Calculated properties

monoclinic C$_{2}$H$_{7}$ClN$_{4}$O$_{5}$ (P2$_{1}$/c), at 6 gigapascals by rVV10 => theoretical band gap 4.59 eV
MgZnLa2In2 (Cmcm) by r2SCAN+SOC => theoretical band gap 0.00 eV
rhombohedral Ir$_{3}$PtAl$_{4}$ (R-3m) by DFT (PBEsol) => theoretical band gap 0.00 eV
B2 MnRh, up-up-down magnetic order by HSE06 hybrid DFT => theoretical band gap 0.00 eV
orthorhombic Zr$_{2}$Te (Cmcm), (010) biaxial strain, ε$_{∥}$ = +3%, ε$_{⊥}$ = 0 by DFT (PBEsol) => theoretical band gap 0.00 eV
KSnAs (P63mc), +2% biaxial strain in the (10-10) plane, other dimensions held by HSE06@PBE => theoretical band gap 0.57 eV [experiment: unstrained KSnAs (P63mc): band gap = 0.65 eV (powder, diffuse reflectance)]
orthorhombic Mg$_{5}$BeNiS$_{8}$ (Immm) by PBEsol+DMFT => theoretical band gap 0.34 eV
rhombohedral FeAu (R-3m), FM ordering by DFT (PBEsol) => theoretical band gap 0.00 eV
orthorhombic Sr$_{2}$Cu$_{2}$SnGe$_{3}$ (Amm2) by OFR2 => theoretical band gap 0.00 eV
orthorhombic CrAl (Cmcm) by DFT (PBEsol) => theoretical band gap 0.00 eV
rhombohedral lead titanate (PbTiO$_{3}$) (R-3c) by M08-SO => theoretical band gap 6.01 eV
hexagonal NbAu$_{2}$ (P6/mmm) by vdW-DF3-opt2 => theoretical band gap 0.00 eV
tetragonal Ni$_{4}$In$_{5}$ (I4/mmm) by HISS => theoretical band gap 0.00 eV
hexagonal HfZrSiP (P-6m2) by HISS => theoretical band gap 0.00 eV
Ni5FeCo4 (P4/mmm) by DFT-LDA => theoretical band gap 0.00 eV
Cs6AgAuSe2 (P-6m2) by HSE06 hybrid DFT => theoretical band gap 2.17 eV
orthorhombic Cs$_{2}$GeClBr$_{3}$ (Immm) by HSE06 hybrid DFT => theoretical band gap 1.95 eV
Li3NbO4 (I-42m) by HSE06 hybrid DFT => theoretical band gap 7.10 eV
Na2ScMnO4 (P2/m) by r2SCAN meta-GGA => theoretical band gap 0.00 eV
Cs4Se2TeS3 (P1), P1 order with 25% unlike pairs by LC-ωPBE (remark: doubtful: a label or description may not fit the structure that was computed) => theoretical band gap 6.88 eV
monoclinic Ta$_{5}$W$_{2}$ (C2/m) by HSE06 hybrid DFT => theoretical band gap 0.00 eV
rhombohedral Be$_{2}$Zn$_{3}$S$_{5}$ (R3m), uniaxially strained by +2.4% along [0001] by HSE06 hybrid DFT => theoretical band gap 3.72 eV
B-tantalum pentoxide, (100) in-plane biaxial strain of +2% by DFT (PBEsol) => theoretical band gap 3.11 eV [experiment: unstrained Ta2O5 (phase not stated): band gap = 3.9 eV]
orthorhombic FeCo$_{3}$Ni$_{4}$ (Immm), lattice parameters set to FePt$_{3}$Ni$_{4}$ values by vdW-DF2 => theoretical band gap 0.00 eV